{"compound": "LiZnN", "space_group": "F-43m", "system": "-1.5% biaxial strain in the (111) plane", "expt.": "unstrained LiZnN (F-43m): band gap = 1.91 eV (at an unstated temperature)", "method": "GLLB-SC", "calculated band gap [eV]": 1.57}
{"compound": "In3BN4", "space_group": "#166", "method": "LAK", "mean electron effective mass [m_e]": 0.11}